{"formula": "orthorhombic Ra2Ba3Br10", "sg": "#71", "xc": "HSE06", "calculated least direct gap [eV]": 5.71}
{"formula": "monoclinic LiTiSi2O6", "sg": "#15", "xc": "r2SCAN", "calculated least direct gap [eV]": 0.78}
{"formula": "orthorhombic MnSnF8", "sg": "#65", "xc": "HSE06", "calculated least direct gap [eV]": 3.49}
{"formula": "orthorhombic Ba2FeO3", "sg": "#71", "xc": "HSE06", "calculated least direct gap [eV]": 2.28, "density [g/cm³]": 6.00}
{"formula": "rhombohedral TmOF", "sg": "#166", "xc": "HSE06", "remark": "4f levels left out", "calculated least direct gap [eV]": 7.03}
{"formula": "geikielite (magnesium metatitanate)", "xc": "HSE06", "calculated least direct gap [eV]": 5.34, "measured": "band gap 3.7 eV (geikielite)"}
{"formula": "monoclinic KAlICl3", "sg": "#14", "xc": "r2SCAN", "calculated least direct gap [eV]": 4.98}
{"formula": "triclinic PdBrCl", "sg": "#2", "xc": "r²SCAN+rVV10", "calculated least direct gap [eV]": 1.16}
{"formula": "trigonal LaAgCdAs2", "sg": "#156", "xc": "HSE06", "calculated least direct gap [eV]": 1.09}
{"formula": "rhombohedral TlLa2CuO6", "sg": "#148", "xc": "r2SCAN", "calculated least direct gap [eV]": 0.78}
{"formula": "CsCu2Cl3", "sg": "Cmcm", "xc": "HSE06", "calculated least direct gap [eV]": 3.44, "measured": "CsCu2Cl3 (Cmcm): optical gap 4.33 eV (film, 90 K, optical absorption)"}
{"formula": "tetragonal Na2BaO2", "sg": "#122", "xc": "HSE06", "calculated least direct gap [eV]": 3.32, "density [g/cm³]": 3.91, "energy above competing phases [meV/atom]": 57}
{"formula": "tetragonal Lu2BeO4", "sg": "#139", "xc": "HSE06", "calculated least direct gap [eV]": 4.90, "density [g/cm³]": 10.17}
{"formula": "triclinic Li3MgTaO5", "sg": "#2", "xc": "HSE06", "calculated least direct gap [eV]": 6.15}
{"formula": "monoclinic TaVO4", "sg": "#14", "xc": "r²SCAN+rVV10", "calculated least direct gap [eV]": 0.59}
{"formula": "NaCu(CN)2", "sg": "P63/mmc", "xc": "HSE06", "calculated least direct gap [eV]": 3.67}
{"formula": "FeOCl-type zirconium nitride iodide", "xc": "HSE06", "calculated least direct gap [eV]": 2.19}
{"formula": "tetragonal Ba2CuAlS4", "sg": "#82", "xc": "HSE06", "calculated least direct gap [eV]": 2.67, "density [g/cm³]": 4.17, "energy above competing phases [meV/atom]": 99}
{"formula": "monoclinic RbNb2MoRe3Te6", "sg": "#6", "xc": "HSE06", "calculated least direct gap [eV]": 1.18}
{"formula": "cubic Ba2BeH6", "sg": "#225", "xc": "r²SCANh", "calculated least direct gap [eV]": 3.33, "density [g/cm³]": 4.21}
{"formula": "monoclinic MnBO3", "sg": "#15", "xc": "PBE+U", "calculated least direct gap [eV]": 0.42}
{"formula": "orthorhombic CsKTeBr4", "sg": "#47", "xc": "HSE06", "calculated least direct gap [eV]": 2.05}
{"formula": "hexagonal lithium metaaluminate (LiAlO2)", "sg": "#186", "xc": "HSE06", "calculated least direct gap [eV]": 8.44}
{"formula": "tetragonal rubidium cadmium trifluoride (RbCdF3)", "sg": "#127", "xc": "HSE06", "calculated least direct gap [eV]": 5.31}
{"formula": "CuZn(OH)4", "sg": "Pm", "xc": "HSE06", "calculated least direct gap [eV]": 3.62}
{"formula": "perovskite LiEuH3", "xc": "HSE06", "calculated least direct gap [eV]": 1.72, "density [g/cm³]": 5.09}
{"formula": "monoclinic CsTe4", "sg": "#14", "xc": "HSE06", "calculated least direct gap [eV]": 0.90}
{"formula": "monoclinic K4(B3H8)2(B12H12)", "sg": "#12", "xc": "r2SCAN", "calculated least direct gap [eV]": 5.82}
{"formula": "triclinic Cs2RbAs7", "sg": "#1", "xc": "HSE06", "calculated least direct gap [eV]": 1.80}
{"formula": "orthorhombic Rb2P3", "sg": "#69", "xc": "LAK", "calculated least direct gap [eV]": 1.12}
{"formula": "scheelite-type sodium perrhenate", "xc": "HSE06", "calculated least direct gap [eV]": 5.13}
{"formula": "monoclinic RbTlSbF5", "sg": "#8", "xc": "HSE06", "calculated least direct gap [eV]": 5.08}